Compound  Space group  Case  Functional  Remark  Computed band gap [eV]  measured
AlFe3O6  No. 146  -  DFT (PBEsol)  doubtful  0.32  -
Ti2Pt2SiGe  P-4m2  -3.6% uniaxial strain along [100]  HSE06 hybrid DFT  -  1.41  -
Sn3Pb3P8  No. 174  pressurized to 1 GPa  DFT (PBEsol)  -  0.00  -
GaAlO3  No. 155  -  HSE06@PBE  -  5.85  GaAlO3 (alloy, R-3c): band gap = 6.45 eV (film, XPS energy-loss onset)
SrCaTiSnO6  No. 47  pressurized to 2.5 GPa  rSCAN  -  3.34  -
Cu2TiP2Cl2  Fmm2  -  PBE+D3(BJ)  -  0.16  -
In2PSb  No. 156  under biaxial strain of +1% in the (0001) plane, other dimensions fixed  DFT-LDA  -  0.00  -
InCuOTe  No. 25  -  r2SCAN meta-GGA  -  0.00  -